Cr1 Cu1 Te4 (space group P2/m, No. 10) / optPBE-vdW / volume 27.1 Å³/atom
Cr1 Mo2 W1 (space group F-43m, No. 216), under biaxial strain of -0.75% in the (001) plane / BEEF-vdW / volume 14.8 Å³/atom
NiAuIn4 (space group P4/mmm) / SevenNet-0 (machine-learned potential) / volume 22.2 Å³/atom
tetragonal PbTiO3 (space group P4mm, No. 99), uniaxial strain ε = +1.5% along [110] / SevenNet-l3i5+D3(BJ) (machine-learned potential) / volume 12.8 Å³/atom; vs experimental value: unstrained PbTiO3 (P4mm): volume = 12.68 Å³/atom (298 K, diffraction)
Br6 Na2 Te1 (space group Fm-3m, No. 225) / PBEsol / volume 32.1 Å³/atom
TaPdS2 (space group P-6m2) / HSE06 / volume 17.7 Å³/atom
Ga1 Sb1 Si1 (space group P-3m1, No. 164) / r2SCAN+SOC / volume 25.7 Å³/atom
Ca1 Ni3 (space group R-3m, No. 166) / r²SCAN / volume 16.5 Å³/atom